First-principles data

| compound | symmetry | case | method | remark | result | lab value |
|---|---|---|---|---|---|---|
| RbCrTeS | Cm | - | PBEsol+SOC | - | largest spin moment on one atom 3.046 μB; largest orbital moment on one atom, in size 0.007 μB | - |
| hexagonal Cd2MnS3 | P6_3mc, hexagonal | in the unit cell of Cd2ZnS3 | PBEsol | - | largest spin moment on one atom 4.208 μB | - |
| NiZrF6 | Fm-3m | - | AM05+U | - | largest spin moment on one atom 1.854 μB | - |
| monoclinic LiLa2RuO6 | C2/m, monoclinic | - | LDA | not the ground state | largest spin moment on one atom 1.834 μB | LiLa2RuO6 (P21/c): ordered moment = 2.2 μB (powder, for Ru, neutron diffraction) |